DFT results

Formula & Symmetry & System & Functional & Remark & Result & measured \\
\hline
ordered Sc$_{0.5}$In$_{0.5}$N & R$\bar{3}$m & - & PBEsol & - & total (electronic + ionic) dielectric constant 42.6 & - \\
Hf1 S8 Sn1 Ti2 & C2/m & - & PET-OMAD-S (machine-learned potential) & - & ΔE$_f$ -1.14 eV per atom & - \\
CdMnTe2 & Pm & - & PBEsol & - & ΔE$_f$ -0.15 eV per atom & - \\
As1 Bi1 O6 Sr2 & I4/m & - & PBE & - & m$_e$* 0.44 m0 & - \\
Ca1 Co10 Zr1 & P6/mmm & - & PBE & - & electronic density of states near the Fermi level (within about 0.4 eV) 1.349 states/eV per atom; DOS spin polarization near E$_F$ -71.14 %; maximum site-projected spin moment 1.730 μB & - \\
C1 Ge1 Sn1 Ta1 & P3m1 & - & PBEsol & - & density ρ 8.911 g cm⁻³; average nearest-neighbour interatomic distance 2.264 Å; a 3.310 Å; cell length c 15.10 Å; average distance from the Ta site to its first coordination shell 2.526 Å & - \\
NaCl-type cesium hydride & - & - & LDA & - & volume per atom 28.3 Å3/atom & volume = 32.40 Å³/atom (diffraction) \\
Al1 Ga2 Lu1 S6 & R3 & +1.5% biaxial strain parallel to (0001) & r2SCAN & - & theoretical minimum direct band gap 1.679 eV & - \\
orthorhombic NiGe & Pnma & +0.8% uniaxial strain along [100] & PBEsol & - & volume per atom 13.1 Å3/atom & unstrained NiGe (Pnma): volume = 13.40 Å³/atom (diffraction) \\
O5 Ta1 V1 & Pmm2 & constrained to the TaNbO$_5$ lattice & HSE06 & - & theoretical electronic band gap 1.99 eV & - \\
In1 O6 Ti3 & R3 & - & r2SCAN & - & magnetization M 0.30 μB per atom & - \\
InAl2Bi3 & P3m1 & - & PBEsol & - & ΔE$_f$ 0.10 eV per atom & - \\
Bi2 In2 Li3 & C2/m & - & PBE & doubtful: it includes the strain energy of another functional's geometry & ΔE$_f$ -0.20 eV per atom & - \\
Sc2YAl3O9 & Cmmm & - & SevenNet-0 (machine-learned potential) & - & volume per atom 10.1 Å3/atom & - \\
W6AlSiC4 & P-6m2 & - & PET-MAD-S 1.6 (machine-learned potential) & - & softest optical mode frequency at q = 0 (negative if unstable) 43.07 1/cm & - \\
scandium aluminate (ScAlO$_3$) & R$\bar{3}$ & P = 4.5 GPa & HSE06 & - & theoretical electronic band gap 6.49 eV & - \\